First-principles data

compound & space group & experimental value & method & remark & result \\
\hline
Ca4Ga2N & I41/amd, tetragonal & - & DFT (r2SCAN) & - & free-carrier plasma frequency 2.46 eV; r.m.s. Fermi speed 4.33 ×10⁵ m/s; ρλ 37.1 ×10⁻¹⁶ Ω m²; min. plasma freq. 1.57 eV; largest intraband plasma frequency 2.80 eV; resistivity–mean free path product along the best axis 28.1 ×10⁻¹⁶ Ω m² \\
Ca3PdZn & P21/m, monoclinic & - & DFT (r2SCAN) & - & mean net atomic charge of Ca from Bader analysis 1.26 e; mean net atomic charge of Pd from Bader analysis -2.52 e; mean net atomic charge of Zn from Bader analysis -1.25 e \\
Cl6InNa2V & P1, triclinic & - & r2SCAN+U+rVV10 & - & heat of formation -1.59 eV per atom \\
Ge4La3Pt2Rh2 & Immm, orthorhombic & - & DFT (r2SCAN) & - & DOS at EF 0.55 per eV per atom \\
LaS4Y3 & Pm-3m, cubic & - & DFT (r2SCAN) & - & elastic shear modulus 44.9 GPa; Young modulus 116 GPa; Poisson's ratio (μ) 0.30; density ρ 4.97 g/cm3; B 94.7 GPa; universal anisotropy index A^U 2.8 \\
CoLaY & Cm, monoclinic & - & DFT (r2SCAN) & - & elastic stiffness C44 18.4 GPa; elastic stiffness C55 20.5 GPa; elastic stiffness C66 18.2 GPa; elastic stiffness C15 -1.4 GPa; elastic stiffness C25 0.3 GPa; elastic stiffness C35 10.8 GPa \\
I6MgU & C2/c, monoclinic & - & r2SCAN+rVV10 & - & heat of formation -1.12 eV per atom \\
GdTl3 & Pm-3m, cubic & volume = 25.79 Å³/atom (diffraction) & DFT (r2SCAN) & - & mean atomic volume 26.8 Å3/atom \\
AgBiBr6Pb & P-31c, trigonal & - & r2SCAN+rVV10 & - & computed smallest valence-to-conduction band separation at the same k-point 2.56 eV; bandgap calculated with spin–orbit coupling (SOC) 1.36 eV \\
Cl8Fe2Ga & Cm, monoclinic & - & hybrid DFT (HSE06) & - & size of the largest magnetic moment inside any iron atomic sphere 3.90 Bohr magnetons; size of the largest magnetic moment inside any chlorine atomic sphere 0.21 Bohr magnetons \\
AtB12Fr3H12 & R-3m, rhombohedral & - & r2SCAN shifted to the HSE06 gap & - & n(E ⊥ c) at 589 nm 1.83; refractive index at 589 nm for light polarized along c 1.82 \\
Nd2(CN2)3 & C2/m & - & hybrid DFT (HSE06) & 4f levels left out & computed smallest valence-to-conduction band separation at the same k-point 3.69 eV \\